compound & symmetry & system & method & remark & result & expt. \\
\hline
Ta3TiZn2Si2 & Fmm2 & - & AM05 & - & formation enthalpy -0.3 eV atom⁻¹ & - \\
InGaPSb(11-20) surface & P3m1 & film thickness 8.4 Å & PBE & - & computed electronic band gap 1.0 eV & - \\
PdNiGe2(0 1 0) surface & Pmc21 & film thickness 18.0 Å & BLYP & - & workfunction 4.0 eV & - \\
B2 CoAl & Pm-3m & - & SCAN & doubtful & DOS within ~0.4 eV of EF 0.363 states/eV per atom & - \\
Ni3Al4 & C2/m & - & RPBE & doubtful: it includes the strain energy of another functional's geometry & formation enthalpy -0.4 eV atom⁻¹ & - \\
WMoS2Se2 & P-6m2 & neutral Se-on-S antisite (Se(S)), 24-site supercell & rev-vdW-DF2 & - & mean outward relaxation of the nearest neighbours around the defect 0.026 angstrom; maximum host-atom displacement 0.026 angstrom & - \\
Co3Cu3Al2 & R-3m & - & SevenNet-l3i5 (machine-learned potential) & - & formation enthalpy -0.1 eV atom⁻¹ & - \\
wurtzite HgTe(10-10) surface & - & film thickness 4.0 Å & MACE-MPA-0 (machine-learned potential) & - & surface energy σ 0.1 J m⁻² & - \\
Ru2PSb & Pmn21 & - & MACE-MPA-0 (machine-learned potential) & - & bulk modulus B 160 GPa & - \\
CrWN2 & Pmm2 & - & LDA & doubtful & DOS within ~0.4 eV of EF 0.611 states/eV per atom & - \\
TlAlBr4 & C2/m & - & LDA & doubtful & hole effective mass (harmonic mean over directions) 1.170 m0 & - \\
bcc Fe(1 1 1) surface & Im-3m & film thickness 4.9 Å & revPBE & - & net spin moment 2.6 Bohr magnetons per atom & - \\
zinc-blende GaP & F-43m & - & PBEsol+D3 & - & cell volume per atom 20 A^3/atom & volume = 20.24 Å³/atom (diffraction) \\
Cu3Zn2(0 0 1) surface & Immm & film thickness 6.7 Å & PBE & - & DOS within ~0.2 eV of EF 0.283 states/eV per atom & - \\
γ-Si3N4 & - & Al atom occupying a Si lattice site (Al(Si)) (6-fold site), site fraction 1/12 & PBE & - & substitutional energy 1.3 eV & - \\
ordered Sc0.5Al0.5N(11-20) surface & P3m1 & film thickness 8.3 Å & WC & - & electron affinity χ 1.8 eV & - \\
AgCuZn2(1 1 0) surface & P4/mmm & film thickness 6.4 Å & PBE & - & surface energy σ 1.0 J m⁻² & - \\
RuCuAl4 & P4/mmm & neutral Ru-on-Cu antisite (Ru(Cu)), 24-site supercell & PBE & - & DOS within ~0.4 eV of EF 0.350 states/eV per atom & - \\
1T-SnS2 & - & ultrathin sheet, thickness 1 layer & HSE06@PBE & - & IP 7.3 eV & SnS2 (P-3m1): ionisation energy = 6.44 eV (single crystal, 300 K, slight surface contamination, possible band bending, XPS) \\
WC-type NbN & P-6m2 & - & PBE & - & formation enthalpy -1.2 eV atom⁻¹ & NbN (hexagonal): formation enthalpy = -56.8 kcal/mol \\
BaZnF4(1 1 0) surface & Cmc21 & film thickness 12.1 Å & RPBE & doubtful: it includes the strain energy of another functional's geometry & surface energy σ 0.5 J m⁻² & - \\
GaAs & I-4m2 & Sn atom occupying an As lattice site (Sn(As)), -3% biaxial strain in the (001) plane, 1/16 doping & optB86b-vdW & doubtful: it includes the strain energy of another functional's geometry & substitutional energy 1.6 eV & - \\
Nb2CSn MAX phase & - & B atom occupying a C lattice site (B(C)), site fraction 1/8 & MACE-MPA-0 (machine-learned potential) & - & substitutional energy 0.0 eV & - \\
Y3LuN4 & Pm-3m & - & PBE & - & ρ_calc 7.176 g/cc; ⟨dNN⟩ 2.433 angstrom; a-axis length 4.865 angstrom; average distance between Y and its 6 nearest neighbours 2.433 angstrom; average distance between Lu and its 6 nearest neighbours 2.433 angstrom & - \\